According to PET-OMat-S (machine-learned potential), an isolated sheet of SnSe2 (+1.2% in-plane uniaxial strain perpendicular to the shortest lattice vector) (remark: without LO-TO splitting) has a top zone-centre optical mode of 248 cm⁻¹.

At the r2SCAN level, ordered In0.5Ga0.5N (P3m1, No. 156) (remark: without LO-TO splitting) shows a top zone-centre optical mode of 663 cm⁻¹.

At the PET-OMAD-S (machine-learned potential) level, β-Sn (I41/amd) (-2.4% uniaxial strain along [110], other dimensions held) (remark: without LO-TO splitting) shows a top zone-centre optical mode of 141 cm⁻¹. In the lab, unstrained Sn (beta-Sn, body-centred tetragonal, I41/amd) shows a highest zone-centre phonon of 125.1 cm⁻¹ (300 K, Raman scattering).

According to r2SCAN, an isolated sheet of MoTe2 (+1.6% in-plane uniaxial strain perpendicular to the shortest lattice vector) (remark: without LO-TO splitting) has a top zone-centre optical mode of 291 cm⁻¹.

According to PET-MAD-S 1.6 (machine-learned potential), BaSnN3 (Pm-3m, No. 221) (at a pressure of 6 GPa) (remark: without LO-TO splitting) has a top zone-centre optical mode of 714 cm⁻¹.

According to PBEsol, wurtzite AlSb (biaxial ε∥ = +1.6%, (0001) plane) (remark: without LO-TO splitting) has a top zone-centre optical mode of 313 cm⁻¹. As measured, unstrained AlSb (F-43m) has a highest zone-centre phonon of 319 cm⁻¹ (infrared reststrahlen reflectivity).

At the GFN1-xTB (tight binding) level, ordered AgCl0.5I0.5 (P4mm, No. 99) (remark: doubtful: it relaxed to a cell whose proportions differ from the given one's by over 8%; without LO-TO splitting) shows a top zone-centre optical mode of 187 cm⁻¹.

At the MACE-MPA-0 (machine-learned potential) level, MgCd2O3 (P-3m1, No. 164) (biaxial ε∥ = +1%, (0001) plane) (remark: without LO-TO splitting) shows a top zone-centre optical mode of 484 cm⁻¹.

At the PBE+D3(BJ) level, HgZnSSe (P3m1, No. 156) (remark: without LO-TO splitting) shows a top zone-centre optical mode of 298 cm⁻¹.

At the r2SCAN level, ZrSiC2 (P3m1, No. 156) (biaxial ε∥ = +1.6%, (0001) plane) (remark: without LO-TO splitting) shows a top zone-centre optical mode of 832 cm⁻¹.

At the SevenNet-0 (machine-learned potential) level, Pb2HfTiSe6 (Pmm2) (remark: without LO-TO splitting) shows a top zone-centre optical mode of 382 cm⁻¹.

At the PET-OMat-S (machine-learned potential) level, ZnSnPAs (Pmm2, No. 25) (-0.5% [010] uniaxial strain) (remark: without LO-TO splitting) shows a top zone-centre optical mode of 302 cm⁻¹.

At the LDA level, Ba2ZrTiO6 (P4mm) (remark: without LO-TO splitting) shows a top zone-centre optical mode of 717 cm⁻¹.

According to PET-OMAD-S+D3(BJ) (machine-learned potential), AgInCl4 (C2/m) (+1.5% biaxial strain in the (100) plane) (remark: without LO-TO splitting) has a top zone-centre optical mode of 290 cm⁻¹.

According to PBE, K2TaNbO6 (P4/mmm, No. 123) (remark: without LO-TO splitting) has a top zone-centre optical mode of 834 cm⁻¹.

At the PBE level, Ti (P6/mmm, No. 191) (remark: without LO-TO splitting) shows a top zone-centre optical mode of 218 cm⁻¹.

According to PBE, zinc blende ZnS (-0.8% [110] uniaxial strain) (remark: without LO-TO splitting) has a top zone-centre optical mode of 264 cm⁻¹. Measurements on unstrained ZnS (F-43m) find a highest zone-centre phonon of 276.9 cm⁻¹ (inelastic neutron scattering at room temperature).

At the PBEsol level, TiTa2N3 (I4/mmm) (remark: without LO-TO splitting) shows a top zone-centre optical mode of 647 cm⁻¹.

According to PET-OMat-S (machine-learned potential), AgAu2N (P4/mmm, No. 123) (remark: without LO-TO splitting) has a top zone-centre optical mode of 472 cm⁻¹.

According to PBEsol, Ge5Si (P3m1, No. 156) (biaxial ε∥ = +1%, (0001) plane) (remark: without LO-TO splitting) has a top zone-centre optical mode of 386 cm⁻¹.

At the PBEsol level, rhombohedral LaAlO3 (R-3c) (+2.25% uniaxial strain along [11-20], other dimensions held) (remark: without LO-TO splitting) shows a top zone-centre optical mode of 724 cm⁻¹.

At the PBEsol level, hexagonal InGaO3 (P63/mmc) (+2% biaxial strain in the (0001) plane, other dimensions held) (remark: without LO-TO splitting) shows a top zone-centre optical mode of 621 cm⁻¹.

At the SevenNet-0 (machine-learned potential) level, YHF (F-43m) (on the lattice of ScHF) (remark: without LO-TO splitting) shows a top zone-centre optical mode of 412 cm⁻¹.

According to SevenNet-l3i5 (machine-learned potential), MgMn2Te3 (P-3m1, No. 164) (remark: without LO-TO splitting) has a top zone-centre optical mode of 156 cm⁻¹.

According to PET-MAD-S 1.6+D3(BJ) (machine-learned potential), As2Te3 (C2/m, No. 12) (remark: without LO-TO splitting) has a top zone-centre optical mode of 200 cm⁻¹. In the lab, As2Te3 (C2/m) shows a highest zone-centre phonon of 200 cm⁻¹ (alpha, monoclinic, powder, 300 K, Raman spectroscopy).

At the PET-OMAD-S (machine-learned potential) level, SrP2 (I4/mmm, No. 139) (remark: without LO-TO splitting) shows a top zone-centre optical mode of 586 cm⁻¹.

At the r2SCAN level, L12 NiAu3 (Pm-3m) (remark: without LO-TO splitting) shows a top zone-centre optical mode of 167 cm⁻¹.

According to PET-OMAD-S (machine-learned potential), ordered InTe0.5S0.5 (R-3m, No. 166) (remark: without LO-TO splitting) has a top zone-centre optical mode of 144 cm⁻¹.

At the vdW-DF level, NaReO4 (I4_1/amd, No. 141) (remark: without LO-TO splitting) shows a top zone-centre optical mode of 961 cm⁻¹.

According to PET-OMAD-S (machine-learned potential), ordered Ge0.25Si0.75 (P3m1, No. 156) (remark: without LO-TO splitting) has a top zone-centre optical mode of 484 cm⁻¹. In experiments on Ge0.25Si0.75 (diamond-type random alloy, Fd-3m), the highest zone-centre phonon is 502 cm⁻¹ (film, 300 K, Raman scattering).

At the MACE-MPA-0 (machine-learned potential) level, CdHgZn2S4 (Cm, No. 8) (remark: without LO-TO splitting) shows a top zone-centre optical mode of 302 cm⁻¹.

At the PET-OMat-S (machine-learned potential) level, Nb2CoAlS2 (Pm, No. 6) (remark: without LO-TO splitting) shows a top zone-centre optical mode of 404 cm⁻¹.